Calculations on 8H-ZnS (P63mc) with DFT-PBE yield a volume per atom of 20.2 Å³/atom. Measurements on it find a volume of 19.71 Å³/atom (8-layer polytype, diffraction). With DFT-PBE, we obtain for a sheet of SbAsN2 (+0.75% biaxial strain in its plane) an ionisation energy of 4.87 eV.